DFT results

hexagonal Co1 Ni1 Si1 (P-62m); PBE; bulk elastic modulus 213 GPa
monoclinic chromium orthovanadate (CrVO4) (P2/c); r2SCAN+U; max. atomic moment 2.34 μ_B; saturation magnetization 0.00 T; energy gain of the FM state over the most stable alternative spin configuration -3.5 meV per magnetic atom; vs measured: CrVO4 (Cmcm): ordered moment 2.1 μB (powder, for Cr, 4.2 K, low-resolution neutron diffraction)
orthorhombic As1 Fe1 Ta1 (Pnma); r2SCAN; shear modulus G 102 GPa; Young's modulus E 257 GPa
monoclinic Ge1 N2 Sr1 (C2/c); r2SCAN; mean atomic volume 16.4 Å³/atom
cubic P3 Sr4 (I-43d); r2SCAN; ρ_calc 3.71 g/cm3; E_compound − E_competing phases 59 meV per atom; cohesive energy 3.69 eV per atom; density of states at the Fermi energy 0.94 per eV per atom
triclinic B4 Ir3 Pb1 Rh1 (P-1); PBE; bulk elastic modulus 212 GPa
hexagonal Ba1 K1 Sb1 (P63/mmc); an optimally tuned hybrid (PBE-based, with a spin-orbit correction); computed smallest vertical gap minus fundamental gap at the optimally tuned hybrid level 0.22 eV
hexagonal Ir1 Mn3 Sc2 (P63/mmc); r2SCAN; ρ_calc 7.53 g/cm3; E_compound − E_competing phases 18 meV per atom; cohesive energy 4.60 eV per atom; density of states at the Fermi energy 0.70 per eV per atom
Ac2O2(CN2) (Cmce); PBE; ρ_calc 7.54 g/cm3; cohesive energy 6.63 eV per atom
rhombohedral In1 K1 Mn1 S3 (R3m); r2SCAN; max. atomic moment 4.14 μ_B; saturation magnetization 0.00 T; energy gain of the FM state over the most stable alternative spin configuration -114.1 meV per magnetic atom
orthorhombic Ba1 Co3 O6 (Cmcm); r2SCAN; ρ_calc 5.40 g/cm3; E_compound − E_competing phases -36 meV per atom; cohesive energy 5.06 eV per atom; density of states at the Fermi energy 0.21 per eV per atom
monoclinic Br2 Hf1 Se1 (C2/m); r2SCAN; optical dielectric constant calculated with r2SCAN 5.06
cubic Ni4 Sc1 Sn1 (F-43m); r2SCAN; magnetic moment 0.00 μB/atom
orthorhombic Al1 Ho1 (Pbcm); PBE; bulk elastic modulus 66 GPa
triclinic Cr2 O7 V1 (P1), element: Li; r2SCAN+U; average binding energy of interstitial Li 3.84 eV per atom; average Li insertion potential vs. Li metal 3.84 V; volumetric swelling on lithium uptake -2.4 %; lithium atoms accommodated per host formula unit 1; decomposition energy after filling with lithium (negative if stable) 45 meV per atom
rhombohedral Pd4 Sb1 Te7 (R3); vdW-DF-cx; mean atomic volume 23.8 Å³/atom
monoclinic Hf1 N6 P2 Si1 (C2/c); r2SCAN; mean atomic volume 9.4 Å³/atom
monoclinic Br2 I4 Pd1 Tl2 (Pc); r2SCAN+rVV10; ρ_calc 6.50 g/cm3; E_compound − E_competing phases 16 meV per atom; cohesive energy 2.49 eV per atom
triclinic Cu1 F6 Tl1 (P-1); r2SCAN; ΔEf -1.72 eV per atom
RbAlF4 (Cmcm); r2SCAN; computed Eg^dir 7.95 eV
monoclinic Mg1 Pd1 S6 Si2 (C2/m); optB86b-vdW; mean atomic volume 21.3 Å³/atom
KNaZnTe2 (C2/m); PBE; bulk elastic modulus 18 GPa
Rb3Mn2Cl7 (I4/mmm); r2SCAN+U+rVV10; magnetic moment 0.00 μB/atom
triclinic Ni1 O10 Sb2 Si2 (P-1); r2SCAN+U (remark: the magnetic order is undecided); magnetic moment 0.00 μB/atom